* double perovskite Ba2CaReO6 (space group No. 87): DFT (PBEsol) volume per atom 14.4 Å³/atom [measured: volume 14.56 Å³/atom (diffraction)]
* NbMoGe4 (space group No. 12), (100) surface plane, t_film = 12.5 Å: SCAN+rVV10 density of states within about 0.2 eV of the Fermi energy 0.528 states/eV per atom
* CrCo2 (space group No. 63): r2SCAN meta-GGA bulk modulus B0 292 GPa
* ordered Cd0.25Zn0.75Te (space group No. 115), neutral Zn antisite on the Cd site, 32-atom supercell, referenced to the pure elements: HSE06 hybrid DFT (remark: doubtful: it includes the strain energy of another functional's geometry) ΔEf -0.11 eV
* Zr4TaC4 (space group No. 87): HSE06 hybrid DFT density of states within about 0.2 eV of the Fermi energy 0.396 states/eV per atom
* TiRuNiAl (space group No. 216), neutral Al antisite on the Ni site, 32-atom supercell, referenced to the pure elements: mBEEF (remark: doubtful: it includes the strain energy of another functional's geometry) ΔEf 0.75 eV
* GaSe (space group No. 187), Rh-on-Ga substitution (site 1 of 2), sublattice concentration 1/16: HSE06+D3(BJ) (remark: doubtful) net spin magnetic moment per cell 0.500 Bohr magnetons, maximum spin magnetic moment on a single atom 0.293 Bohr magnetons
* MgCoAs (space group No. 62), (010) surface plane, t_film = 9.8 Å: PBEsol+DMFT highest long-lived on-site d-electron moment in the paramagnetic (PM) phase 0.399 Bohr magnetons, largest instantaneous d-electron local moment 1.406 Bohr magnetons, quasiparticle mass enhancement factor m*/mb 1.533
* YNi3Si2 (space group No. 194), neutral Si monovacancy, 36-atom host supercell: r2SCAN-L density of states within about 0.4 eV of the Fermi energy 0.617 states/eV per atom
* Sr3SSe2 (space group P-3m1), neutral S vacancy, 24-atom cell, from the pure elements: rev-vdW-DF2 (remark: doubtful: it includes the strain energy of another functional's geometry) ΔEf 5.16 eV
* RaBiO2I (space group No. 63): PET-MAD-S 1.6 (machine-learned potential) lowest zone-centre optic mode frequency (negative when imaginary) 49.45 cm^-1
* ordered V2Ge0.5Si0.5N (space group No. 187), (11-20) surface plane, t_film = 7.3 Å: DFT (PBEsol) work function Φ 4.12 eV
* BAs, (110)-cut slab, ≈12 Å thick, As → P substitution at the outermost As sites: DFT (PBEsol) mean nearest-neighbour distance 2.016 Å, vertical distance between the top and bottom atoms 10.09 Å, distance from a substituted site to the nearest host atom in the film 1.959 Å
* La2Rh3GaSi4 (space group P-4m2), neutral Rh vacancy (4-fold site), 30-atom cell, from the pure elements: r2SCAN+SOC (remark: doubtful: it includes the strain energy of another functional's geometry) ΔEf 1.47 eV
* Fe6SiSn2 (space group No. 189): PET-OMat-S (machine-learned potential) volume per atom 14.1 Å³/atom
* YbIr (space group No. 221), (110) surface plane, t_film = 13.9 Å: HSEsol (remark: doubtful: it includes the strain energy of another functional's geometry) specific surface energy 1.38 J/m^2